First-principles data

| Compound | Space group | Theory | E$_f$ [eV atom⁻¹] | measured |
|---|---|---|---|---|
| Zr2Ti2N3 | Cmmm | r2SCAN meta-GGA | -1.75 | - |
| HfNb$_3$O$_6$ | R$\bar{3}$, no. 148 | r2SCAN meta-GGA | -2.91 | - |
| Ba$_3$NbVO$_7$(O$_2$) | P1, no. 1 | r2SCAN meta-GGA | -2.88 | - |
| BeGeSb2 | I-42d | r²SCAN+rVV10 | 0.02 | - |
| Ag2Ir3O9 | I23 | r2SCAN meta-GGA | -0.58 | - |
| pseudobrookite-type magnesium dititanate | - | r²SCAN+U | -3.27 | formation enthalpy -2509 kJ/mol (298 K, NIST-JANAF thermochemical tables) |
| KTaP$_2$ | I$\bar{4}$2d, no. 122 | r2SCAN meta-GGA | -0.42 | - |
| Pd8CuAg5Hg2 | C2/m | r²SCAN-L | -0.08 | - |
| NaTlSr$_3$O$_4$ | R$\bar{3}$m, no. 166 | r²SCAN+rVV10 | -2.37 | - |
| Zr$_2$TaWC$_4$ | P6$_3$/mmc, no. 194 | r2SCAN meta-GGA | -0.72 | - |
| Ca$_{10}$As$_2$S$_7$ | Cmc2$_1$, no. 36 | r2SCAN meta-GGA | -2.15 | - |
| pyrite-type copper disulfide | - | r2SCAN meta-GGA | -0.19 | - |
| NaBa8Cu3(AsO4)7(SO4) | Pm | r²SCAN+U | -2.19 | - |
| CuBe$_3$AlO$_5$ | P6$_3$mc, no. 186 | r²SCAN+U | -2.78 | - |
| Cs2RbCuWTeS4 | P21/m | DFT (PBEsol) | -0.84 | - |
| HgBe$_4$Te$_5$ | P$\bar{4}$m2, no. 115 | r²SCAN+rVV10 | -0.37 | - |
| ordered LiBaMgAlGe$_{0.5}$Si$_{0.5}$N$_4$ | P$\bar{4}$, no. 81 | r2SCAN meta-GGA | -1.07 | - |
| FeCo$_3$Sb$_4$ | C2/m, no. 12 | r2SCAN meta-GGA | -0.01 | - |
| PbLu$_{15}$W$_7$TcO$_{48}$ | P1, no. 1 | r²SCANh | -3.12 | - |
| CaAg$_4$PbBi$_2$Cr$_{16}$O$_{56}$ | I4, no. 79 | r2SCAN meta-GGA | -1.63 | - |
| SRO | C222$_1$, no. 20 | r2SCAN meta-GGA | -2.02 | - |
| NaPd2PtGeSi | Imm2 | r2SCAN meta-GGA | -0.60 | - |
| Sc$_3$CoSi$_2$ | Pnma, no. 62 | r2SCAN meta-GGA | -0.70 | - |
| Pb$_7$PdCr$_8$O$_{32}$ | P1, no. 1 | r2SCAN meta-GGA | -1.68 | - |